chalcopyrite MgSiP2 (start: r²SCAN) was studied in GW (G0W0 from r²SCAN), where its theoretical Eg equals 2.31 eV. When it is measured, the band gap is 2.34 eV (chalcopyrite, UV-vis-NIR transmittance). BaPbTi2O6 (P4mm) was studied in HSE, where its theoretical Eg equals 3.23 eV. Within HSEsol, La11Au12GeBi16 (P1) is found to have a theoretical Eg of 0.00 eV. BaSm2PtO5 (P4/mbm) was studied in HSE (remark: 4f levels left out), where its theoretical Eg equals 3.89 eV. Sr3Sc4O9 (R3) was studied in GGA-PBEsol, where its theoretical Eg equals 3.64 eV. Na2Pd3O4 (Immm) was studied in DD-r²SCANH with spin-orbit coupling, where its theoretical Eg equals 1.75 eV. Mn3GaVSe8 (R3m) was studied in HSE, where its theoretical Eg equals 0.00 eV. Within HSE, Sr3SnCl8 (I4/mmm) is found to have a theoretical Eg of 4.68 eV.